Computed values

Compound	Space group	Case	Method	Remark	Result	experimental value
rocksalt InSe	Fm-3m	+0.75% biaxial strain in the (001) plane	GGA-PBEsol	doubtful: the k-mesh, or the interpolation on it, may be too coarse	energy relative to the unstrained cell 0.953 meV/atom; mean in-plane stress, positive in tension 0.748 GPa	-
Ba2Er2O5	C2/m	+1.5% biaxial strain in the (010) plane	GGA-PBEsol	-	lattice constant a 12.36 Å; lattice constant b 4.169 Å; lattice constant c 7.092 Å; density 7.509 g/cm³; mean distance to the nearest neighbour 2.324 Å; shortest distance from O to its first shell of neighbours 2.186 Å	-
MoPt	P4/mmm	-	r2SCAN+rVV10	-	formation energy -0.29 eV per atom	-
Ag2SrGeCl6	R3	-	WC	-	volume 25.0 Å³ per atom	-
θ-TaN	-	+0.75% biaxial strain in the (10-10) plane	GGA-PBEsol	-	lowest optical phonon at the zone centre (negative if imaginary) 515.1 cm⁻¹	-
CoPS	Pmn21	-2% uniaxial strain along [100]	revTPSS	-	volume 13.1 Å³ per atom	-
monoclinic Ga2S3	Cc	-1.2% biaxial strain in the (001) plane	GGA-PBEsol	without LO-TO splitting	highest zone-center phonon frequency 396 cm⁻¹	unstrained Ga2S3 (Cc): highest zone-centre phonon = 411 cm⁻¹ (powder, infrared spectroscopy)
Cs2Bi2O5	P1	-	AM05	-	mean electron effective mass 2.33 electron masses	-